monoclinic TaVO₅ [Pm]
functional: LAK
remark: doubtful: it includes the strain energy of another functional's geometry
formation energy: -2.8 eV/atom

VSiC2 [Pm]
functional: DFT (PBE)
mean distance from the V site to its 4 nearest neighbours: 1.965 Å

rhombohedral Mn₂OSe [R3̄m]
functional: DFT (PBEsol)
density of states within about 0.2 eV of the Fermi level: 0.454 states/eV per atom
mean Fermi velocity: 3.660 10⁵ m/s
spin polarisation near the Fermi level: 3.25 %
largest spin moment on one atom: 3.766 μB

orthorhombic GaB₃N₂P₂ [Pmm2], at 4 GPa
functional: rVV10
longest distance from P to its first shell of neighbours: 2.043 Å
change in volume: -9.092 %

Cu [Fm-3m]
functional: DFT (PBE)
elastic constant C44: 78.05 GPa
Poisson's ratio (Hill average): 0.338
longitudinal speed of sound in a polycrystal: 4.840 km/s
transverse speed of sound in a polycrystal: 2.393 km/s
elastic Debye temperature: 349.4 K
measured: C44 75 GPa (single crystal, 300 K), Poisson's ratio 0.34 (polycrystal, 295 K), longitudinal speed of sound 4700 m/s (mean value), transverse speed of sound 2260 m/s, or 2.26 km/s (mean value), Debye temperature 343 K (fcc)

VCoSi [F-43m], +3% biaxial strain in the (001) plane
functional: PET-OMat-S (machine-learned potential)
volume: 14 Å³/atom
measured: unstrained VCoSi (Pnma): volume 12.23 Å³/atom (293 K, diffraction)

rhombohedral Na₂TaNbO₆ [R3], +1.5% isotropic strain within the (0001) plane
functional: r2SCAN meta-GGA
remark: without LO-TO splitting
highest zone-center phonon: 782 cm-1

Ag2Cu2Al [Immm], -1.2% biaxial strain in the (100) plane
functional: r2SCAN meta-GGA
longest distance from Al to its first shell of neighbours: 2.859 Å
strain normal to the (100) plane: 1.405 %

tetragonal TiOF₂ (titanium oxyfluoride) [P4/mmm], at 4.5 GPa
functional: DFT (PBEsol)
remark: doubtful
electron effective mass: 1.22 m_e

rhombohedral Mg₂HfGeO₆ [R3]
functional: LAK
remark: doubtful: it includes the strain energy of another functional's geometry
formation energy: -2.9 eV/atom

monoclinic InAl₅PAs₅ [Cm]
functional: r2SCAN meta-GGA
remark: doubtful
hole mass (harmonic mean over directions): 0.287 m_e

tetragonal CsMn₂P₂ [I4/mmm]
functional: DFT-LDA
volume: 20 Å³/atom
measured: volume 23.87 Å³/atom (diffraction)

tetragonal Mg₂CdZnS₄ [P4mm]
functional: DFT (PBEsol)
remark: without LO-TO splitting
highest zone-center phonon: 319 cm-1

monoclinic ordered GaP₀.₅As₀.₅ [Cm], -3% (100) biaxial strain, out-of-plane dimension fixed
functional: DFT (PBEsol)
electron effective mass: 0.35 m_e

rhombohedral MgPbSSe [R3m]
functional: DFT-LDA
calculated band gap: 0.7 eV

orthorhombic TiSiO₄ (titanium orthosilicate) [Cmmm], +2% isotropic strain within the (001) plane
functional: r2SCAN meta-GGA
volume: 9 Å³/atom

hexagonal WNb₂CN₂ [P6̄m2]
functional: WC
density of states within about 0.2 eV of the Fermi level: 0.271 states/eV per atom

orthorhombic ordered PdIn₀.₅Al₁.₅ [Fmm2], +2% isotropic strain within the (100) plane
functional: DFT (PBEsol)
density of states within about 0.2 eV of the Fermi level: 0.404 states/eV per atom
mean in-plane stress, positive in tension: 3.618 GPa

orthorhombic KNbO₃ (potassium niobate) [Amm2], +2% (100) biaxial strain, out-of-plane dimension fixed
functional: HSE06@PBE
calculated band gap: 4.0 eV

GeSe (germanium selenide), isolated sheet
functional: HSE06 hybrid DFT
calculated band gap: 1.5 eV

Sc₂Te₃ (scandium(III) telluride), isolated sheet, uniaxially strained by -1% along a shortest lattice vector
functional: DFT (PBE)
lowest optical phonon at the zone centre (negative if imaginary): 44.69 cm⁻¹

rhombohedral Ga₂Al₃P₃As₂ [R3m], -0.75% isotropic strain within the (0001) plane
functional: DFT (PBE)
hole mass (harmonic mean over directions): 0.236 m_e
energy relative to the unstrained cell: 1.378 meV/atom
mean in-plane stress, positive in tension: -1.303 GPa

TiSSe, sheet, on the lattice of ReSSe
functional: DFT (PBEsol)
density of states within about 0.2 eV of the Fermi level: 0.770 states/eV per atom

tetragonal HfS₂ (hafnium disulfide) [I4̄2d]
functional: PBE+D3(BJ)
volume: 27 Å³/atom

GaAlAs2 [P3m1]
functional: AM05
calculated smallest direct gap: 0.994 eV

rocksalt titanium carbide, uniaxial ε_[001] = +2%, ε⊥ = 0
functional: DFT (PBEsol)
remark: without LO-TO splitting
highest zone-center phonon: 537 cm-1

BCT-zinc oxide
functional: PBE+D3(BJ)
remark: doubtful
mean electronic relative permittivity: 5.114
measured: ZnO (P63mc): electronic permittivity 3.7 (optical frequencies)

trigonal NbVN₂ [P3m1]
functional: AM05
density of states within about 0.2 eV of the Fermi level: 0.380 states/eV per atom

monoclinic ordered Hf₀.₂₅Ti₀.₇₅O₂ [Cm]
functional: revPBE
remark: doubtful: it includes the strain energy of another functional's geometry
formation energy: -3.2 eV/atom

tetragonal InSc₂GaN₄ [I4̄m2], [100]–[001] shear strain: +1.5%
functional: DFT (PBE)
remark: doubtful
hole mass (harmonic mean over directions): 0.767 m_e

cubic ordered PbSe₀.₇₅S₀.₂₅ [Pm3̄m]
functional: HSE06 hybrid DFT
calculated smallest direct gap: 0.845 eV

cubic Pt₇Li [Fm3̄m]
functional: DFT (PBEsol)
density of states within about 0.2 eV of the Fermi level: 1.159 states/eV per atom
shear modulus (Hill average): 95.59 GPa
Young's modulus (Hill average): 254.8 GPa
elastic constant C11: 349.1 GPa
elastic constant C12: 206.2 GPa
elastic constant C44: 116.1 GPa